DFT results

PET-OMat-S (machine-learned potential) run on cubic MoO6Sr2Zn (space group Fm-3m) finished: volume = 12.9 Å³ per atom; vs experiment: MoO6Sr2Zn (I4/m): volume 12.46 Å³/atom (diffraction)
LDA run on LiF (space group Fm-3m) finished: volume = 7.7 Å³ per atom; vs experiment: volume 8.17 Å³/atom (diffraction)